Simulation summary

- cubic scandium(III) oxide in Ia-3: DFT (PBEsol) crystal density 3.907 g cm⁻³; vs expt.: density = 3.864 g/cm³ (powder, given as specific gravity)
- CuPt-ordered In0.5Ga0.5Sb in R3m: DFT (PBEsol) crystal density 5.623 g cm⁻³, mean nearest-neighbour distance 2.695 Å, unit-cell parameter a 4.468 Å, unit-cell edge length c 21.94 Å, shortest distance between gallium and a neighbouring atom 2.647 Å
- NiCu2Ti in F-43m: DFT (PBE) crystal density 7.616 g cm⁻³, mean nearest-neighbour distance 2.548 Å, unit-cell parameter a 5.885 Å, average nearest-neighbor distance at the 8-coordinate Ni site 2.548 Å
- zirconium disulphide in P-3m1: PBE+D3(BJ) crystal density 3.946 g cm⁻³, mean nearest-neighbour distance 2.557 Å, unit-cell parameter a 3.634 Å, unit-cell edge length c 5.716 Å, average nearest-neighbor distance at the 3-coordinate S site 2.557 Å; vs expt.: density = 3.87 g/cm³ (C6 (CdI2 type), 298 K), a = 3.68, c = 5.85 Å (CdI2 type)
- wurtzite LiF in P63mc: DFT (PBE) crystal density 2.086 g cm⁻³, mean nearest-neighbour distance 1.885 Å, unit-cell parameter a 3.122 Å, unit-cell edge length c 4.893 Å, average nearest-neighbor distance at the 4-coordinate F site 1.887 Å; vs expt.: LiF (Fm-3m): density = 2.646 g/cm³ (single crystal, extrapolated to 0 K)
- GaB5N5As in P3m1: r2SCAN+rVV10 crystal density 3.929 g cm⁻³, mean nearest-neighbour distance 1.679 Å, unit-cell parameter a 2.606 Å, unit-cell edge length c 19.31 Å, average nearest-neighbor distance at the 3-coordinate As site 2.271 Å
- tantalum(IV) carbide in R-3m: DFT-LDA crystal density 12.20 g cm⁻³, mean nearest-neighbour distance 1.776 Å, unit-cell parameter a 3.111 Å, unit-cell edge length c 18.80 Å, average nearest-neighbor distance at the 3-coordinate Ta site 2.121 Å; vs expt.: TaC (face-centred cubic, Fm-3m): density = 14.3 g/cm³
- HfSc in Cmmm: DFT (PBE) crystal density 7.991 g cm⁻³, mean nearest-neighbour distance 3.105 Å, unit-cell parameter a 3.250 Å, unit-cell parameter b 5.291 Å, unit-cell edge length c 5.400 Å, average nearest-neighbor distance at the 10-coordinate Sc site 3.152 Å
- L10 NiPt in P4/mmm, spins alternating (100) planes: DFT (PBEsol) crystal density 16.55 g cm⁻³, mean nearest-neighbour distance 2.594 Å
- GeSiP2Cl2 in Pmm2: r2SCAN+D3(BJ) crystal density 2.740 g cm⁻³, mean nearest-neighbour distance 2.250 Å, unit-cell parameter a 3.525 Å, unit-cell parameter b 3.567 Å, unit-cell edge length c 11.26 Å, average nearest-neighbor distance at the 2-coordinate P site 2.182 Å
- MgO in F-43m: DFT (PBE) crystal density 2.737 g cm⁻³, mean nearest-neighbour distance 1.995 Å, unit-cell parameter a 4.607 Å, shortest distance between magnesium and a neighbouring atom 1.995 Å; vs expt.: MgO (magnesia, Fm-3m): density = 3.58 g/cm³
- potassium lutetium sulfide in R-3m: DFT (PBE) crystal density 4.588 g cm⁻³, mean nearest-neighbour distance 2.839 Å, unit-cell parameter a 3.976 Å, unit-cell edge length c 22.07 Å, average nearest-neighbor distance at the 6-coordinate K site 3.190 Å; vs expt.: a = 3.949 Å (X-ray diffraction)
- SnSi2 in I4/mmm: r2SCAN meta-GGA crystal density 4.871 g cm⁻³, mean nearest-neighbour distance 2.605 Å, unit-cell parameter a 3.405 Å, unit-cell edge length c 10.28 Å, shortest distance between tin and a neighbouring atom 2.861 Å
- GaIn2Sb2As in P3m1: DFT (PBEsol) crystal density 5.606 g cm⁻³, mean nearest-neighbour distance 2.651 Å, unit-cell parameter a 4.418 Å, unit-cell edge length c 10.83 Å, average nearest-neighbor distance at the 4-coordinate Sb site 2.728 Å
- SnAl2PbO6 in P4/mmm: DFT (PBE) crystal density 7.342 g cm⁻³, mean nearest-neighbour distance 2.021 Å, unit-cell parameter a 3.796 Å, unit-cell edge length c 7.470 Å, average nearest-neighbor distance at the 6-coordinate Al site 1.892 Å
- AlScGeO in R-3m: r2SCAN meta-GGA crystal density 4.108 g cm⁻³, mean nearest-neighbour distance 2.119 Å, unit-cell parameter a 3.843 Å, unit-cell edge length c 30.44 Å, average nearest-neighbor distance at the 3-coordinate Ge site 2.414 Å